Benchmark for C5H6N2O3 (P21/c)

Volume. Calculations give 9.04 Å³/atom with r²SCAN+rVV10. In the lab it is 10.01 Å³/atom (296 K, diffraction) and 9.71 Å³/atom (120 K, diffraction).